LDA run on Mo4S4SeTe3 (P3m1, trigonal) finished: theoretical energy band gap = 0.00 eV
PW91 run on MoS2Se6W3, atomically thin sheet (remark: doubtful) finished: electron affinity (EA) = 3.64 eV
CHGNet 0.3.0 (machine-learned potential) run on titanium tantalum oxide (TiTaO4) (R-3m, rhombohedral) finished: G_VRH = 80.03 GPa, Young's modulus (Voigt–Reuss–Hill average) = 217.3 GPa, elastic constant C11 = 351.6 GPa, elastic constant C12 = 168.9 GPa, elastic constant C13 = 227.9 GPa, elastic constant C33 = 351.0 GPa
MS2 run on AgCrSeTe (R3m, rhombohedral) finished: m_e* = 0.57 m0
PBE+D3 run on zinc indium sulfide (ZnIn2S4) (I-4, tetragonal) finished: hole effective mass (harmonic mean over directions) = 0.396 m0, G_VRH = 21.20 GPa, Young's modulus (Voigt–Reuss–Hill average) = 54.21 GPa, elastic constant C11 = 56.20 GPa, elastic constant C12 = 36.48 GPa
PET-MAD-S 1.6 (machine-learned potential) run on indium gallium aluminum antimonide (In2Ga3AlSb6) (Pmm2, orthorhombic), (100) in-plane biaxial strain of -2.4% finished: total energy per atom referenced to zero strain = 10.96 meV/atom, average in-plane stress (tensile positive) = -2.436 GPa
PBE+U run on barium manganese rhodium oxide (Ba3MnRhO6) (C2/c, monoclinic) finished: maximum spin magnetic moment on a single atom = 3.980 μ_B
r2SCAN run on TiCoCu2 intermetallic (P4mm, tetragonal) (remark: doubtful: it includes the strain energy of another functional's geometry) finished: formation enthalpy = -0.04 eV atom⁻¹
PBEsol run on GdIn intermetallic (Pm-3m, cubic) finished: V/N = 26.2 Å3/atom [measured: volume = 28.09 Å³/atom (diffraction)]
PBE run on Pt3Cd3In2 intermetallic (Pmm2, orthorhombic), uniaxial strain ∥ [010]: -1% finished: distance from Cd to its farthest first-shell neighbor = 3.192 Å, strain averaged over the two transverse directions = 0.390 %
CHGNet 0.3.0+D3(BJ) (machine-learned potential) run on 2H-WSe2 (P63/mmc), +3% uniaxial strain along [11-20] finished: lowest optical phonon frequency at Γ (imaginary shown as negative) = 16.06 cm⁻¹
PBEsol run on Nb2C (P-3m1), on the lattice of Sc2C finished: elastic constant C44 = 3.53 GPa, polarization-averaged intraband plasma energy = 2.901 eV, Drude plasma frequency for light polarized in the basal plane = 2.957 eV, c-axis unscreened plasma energy = 2.786 eV, directionally averaged resistivity–mean free path product = 15.00 10⁻¹⁶ Ω m², basal-plane resistivity scaling figure of merit (ρ_0λ) = 14.55 10⁻¹⁶ Ω m²
r2SCAN run on Sc2AlN3 (R3) finished: V/N = 12.4 Å3/atom
WC run on HfS2Se2Zr, atomically thin sheet finished: ionization energy = 5.97 eV
PBEsol run on Ti (Im-3m) finished: lattice parameter along the a axis = 3.209 Å, crystallographic density D_x = 4.808 g/cc, average nearest-neighbor distance = 2.780 Å [measured: a = 3.32 Å (β, bcc, above 880 C), density = 4.35 g/cm³ (β (bcc))]
PBEsol run on InGaAlP3 (P3m1), +2.25% biaxial strain in the (11-20) plane finished: V/N = 22.6 Å3/atom
MACE-MPA-0 (machine-learned potential) run on HgIn2As2Br2 (C2) (remark: doubtful: it relaxed to a cell whose proportions differ from the given one's by over 8%) finished: V/N = 34.4 Å3/atom
PBEsol run on zirconium titanium palladium silicide (Zr2TiPdSi4) (Pm, monoclinic), uniaxial strain ∥ [001]: +1.5% finished: V/N = 15.9 Å3/atom
PBE run on Ge2O8SiSn (Cmm2, orthorhombic), (001) in-plane biaxial strain of -1% finished: theoretical energy band gap = 1.50 eV
PBEsol run on tin selenide (SnSe), atomically thin sheet finished: theoretical energy band gap = 0.88 eV
PBEsol run on tungsten titanium oxide (WTiO4) (Pmn21, orthorhombic), under 6 GPa finished: N(E) within ~0.4 eV of E_F = 0.416 states/eV per atom
PET-OMAD-S (machine-learned potential) run on lanthanum scandium nitride (La2Sc3N5) (Immm, orthorhombic) finished: bulk modulus B = 142 GPa
PET-OMAD-S (machine-learned potential) run on tin phosphide (Sn3P4) (P63/m, hexagonal) finished: lowest optical phonon frequency at Γ (imaginary shown as negative) = -107.0 cm⁻¹
PBE run on InGaTe2 (I4/mcm), +2.4% uniaxial strain along [001], other dimensions held finished: total energy per atom referenced to zero strain = 2.870 meV/atom, applied uniaxial stress (σ > 0 for tension) = 1.328 GPa